r2SCAN+rVV10 gives Hf2 S6 Sn1 [P-3m1] a calculated E<sub>gap</sub> of 1.34 eV.

r²SCAN predicts that Au3 Gd1 In3 La2 [Amm2] has a calculated E<sub>gap</sub> of 0.00 eV.

r2SCAN0 gives cubic perovskite cesium cadmium fluoride [Pm-3m] a calculated E<sub>gap</sub> of 6.72 eV.

GGA-PBE predicts that Li13Sn2 [P-3m1] has a calculated E<sub>gap</sub> of 0.00 eV.

HSE predicts that antiperovskite Sr<sub>3</sub>SbN [Pm-3m] has a calculated E<sub>gap</sub> of 0.95 eV. Measurements on it find a band gap of 1.15 eV (powder, diffuse reflectance).

HSE predicts that CaBeSiO4 [Cc] has a calculated E<sub>gap</sub> of 7.01 eV.

GGA-PBE gives potassium hexafluoroarsenate [P6<sub>3</sub>mc] a calculated E<sub>gap</sub> of 5.55 eV.

HSE predicts that perovskite strontium germanate has a calculated E<sub>gap</sub> of 2.01 eV. In experiments on it, the band gap is 2.7 eV (cubic perovskite).